Sc6As2P3S in No. 2, Sc-site Zr (next to 1 As, 3 P and 2 S), sublattice concentration 1/18
functional: r2SCAN
a-axis length: 3.785 angstrom
unit-cell edge length b: 7.574 angstrom
cell length c: 8.462 angstrom
mean distance between the dopant and its 6 nearest neighbours: 2.675 angstrom
ΔV_atom/V_atom: -0.097 %

niobium tungsten vanadium sulfide (NbWV2S8) in No. 156, Nb-site Y, sublattice concentration 1/4
functional: r²SCAN+D3(BJ)
a-axis length: 3.243 angstrom
cell length c: 24.33 angstrom
mean distance between the dopant and its 6 nearest neighbours: 2.580 angstrom
ΔV_atom/V_atom: 1.911 %

K-Na-Tl compound K8Na3Tl13 in No. 166
functional: r2SCAN
a-axis length: 11.12 angstrom
cell length c: 23.36 angstrom
lab value: a = 11.089, c = 23.154 Å (X-ray diffraction)

calcium zinc gallium silicide (Ca2Zn3Ga4Si) in No. 21, Ga-site Li (site 2 of 3), sublattice concentration 1/12
functional: r2SCAN
a-axis length: 5.886 angstrom
unit-cell edge length b: 5.872 angstrom
cell length c: 10.84 angstrom
mean distance between the dopant and its 4 nearest neighbours: 2.584 angstrom
ΔV_atom/V_atom: 0.663 %

FeIr4 in C2/m
functional: r2SCAN
a-axis length: 8.495 angstrom
unit-cell edge length b: 3.830 angstrom
cell length c: 6.013 angstrom

FeCo2InN in P2/m, Cr substituting for Co, 1 in 12
functional: r2SCAN
a-axis length: 3.819 angstrom
unit-cell edge length b: 3.899 angstrom
cell length c: 3.882 angstrom
mean distance between the dopant and its 2 nearest neighbours: 1.999 angstrom
ΔV_atom/V_atom: 1.239 %

BaHf2O5 in C2/m, As substituting for O (site 3 of 8), 1 in 30
functional: HSE06
a-axis length: 18.74 angstrom
unit-cell edge length b: 4.145 angstrom
cell length c: 9.866 angstrom
mean distance between the dopant and its 3 nearest neighbours: 2.560 angstrom
ΔV_atom/V_atom: 4.241 %

sanmartinite (zinc tungstate), W-site Lu, sublattice concentration 1/4
functional: r2SCAN
a-axis length: 4.679 angstrom
unit-cell edge length b: 5.747 angstrom
cell length c: 5.082 angstrom
mean distance between the dopant and its 6 nearest neighbours: 2.176 angstrom
ΔV_atom/V_atom: 3.874 %

chromium gallium titanium selenide (Cr3GaTiSe8) in No. 160
functional: r2SCAN
a-axis length: 7.410 angstrom
cell length c: 17.92 angstrom

Th-Zn compound ThZn4 in No. 139
functional: r2SCAN
a-axis length: 4.254 angstrom
cell length c: 10.21 angstrom
ρ_calc: 8.869 g/cm³
mean nearest-neighbour distance: 2.624 angstrom
minimum interatomic distance: 2.424 angstrom
lab value: a = 4.273, c = 10.395 Å (body-centred tetragonal)

Fe-Pt-Pd compound Fe12PtPd3 in No. 229, Pd-site Cu, sublattice concentration 1/6
functional: PBEsol
a-axis length: 7.318 angstrom
mean distance between the dopant and its 12 nearest neighbours: 2.546 angstrom
ΔV_atom/V_atom: -1.113 %

barium palladium zinc antimonide (BaPdZnSb2) in No. 67
functional: r2SCAN
a-axis length: 6.790 angstrom
unit-cell edge length b: 6.802 angstrom
cell length c: 10.96 angstrom

BN in F-43m, Sb substituting for B, 1 in 27
functional: r2SCAN
a-axis length: 3.684 angstrom
mean distance between the dopant and its 4 nearest neighbours: 1.968 angstrom
ΔV_atom/V_atom: 6.298 %

Sn2SiSe3S in No. 8
functional: HSE06
a-axis length: 10.10 angstrom
unit-cell edge length b: 7.814 angstrom
cell length c: 6.273 angstrom
ρ_calc: 4.068 g/cm³
mean nearest-neighbour distance: 2.346 angstrom
conventional-cell β: 118.2 deg

AuSb in Fm-3m
functional: PBEsol
a-axis length: 5.654 angstrom

Ga7Te10 in R32, Mo substituting for Te (site 2 of 5), 1 in 20
functional: r2SCAN
a-axis length: 14.38 angstrom
cell length c: 18.02 angstrom
mean distance between the dopant and its 2 nearest neighbours: 2.666 angstrom
ΔV_atom/V_atom: -2.445 %

Ag-Cu compound Ag3Cu2 in No. 99
functional: r2SCAN
a-axis length: 2.868 angstrom
cell length c: 18.21 angstrom
ρ_calc: 9.994 g/cm³
mean nearest-neighbour distance: 2.674 angstrom
minimum interatomic distance: 2.465 angstrom

6R-calcium disilicide in No. 166
functional: r2SCAN
a-axis length: 3.867 angstrom
cell length c: 30.39 angstrom
ρ_calc: 2.436 g/cm³
mean nearest-neighbour distance: 2.607 angstrom
minimum interatomic distance: 2.376 angstrom
lab value: a = 3.89, c = 30.5 Å (CaSi2 type), density 2.5 g/cm³ (C12)

Al3AuNiPdHf3 in No. 143
functional: r2SCAN
a-axis length: 6.775 angstrom
cell length c: 3.849 angstrom

V-Zn compound V8Zn in No. 139
functional: r2SCAN
a-axis length: 8.820 angstrom
cell length c: 3.084 angstrom

tantalum nickel antimonide (TaNi9Sb2) in No. 123, Ta-site W, sublattice concentration 1/4
functional: r2SCAN
a-axis length: 3.667 angstrom
cell length c: 11.06 angstrom
mean distance between the dopant and its 12 nearest neighbours: 2.534 angstrom
ΔV_atom/V_atom: -0.183 %

palladium gallium arsenide (Pd7GaAs2) in No. 139
functional: r2SCAN
a-axis length: 3.972 angstrom
cell length c: 20.11 angstrom

magnesium scandium bismuth oxide (Mg2ScBiO6) in No. 146, Sc-site Hf, sublattice concentration 1/7
functional: r2SCAN
a-axis length: 5.307 angstrom
cell length c: 14.27 angstrom
mean distance between the dopant and its 6 nearest neighbours: 2.095 angstrom
ΔV_atom/V_atom: 0.677 %

Hf-Ru-Co-Al compound HfRuCoAl in No. 216, Al-site Sn, sublattice concentration 1/8
functional: r2SCAN
a-axis length: 6.139 angstrom
mean distance between the dopant and its 8 nearest neighbours: 2.697 angstrom
ΔV_atom/V_atom: 1.268 %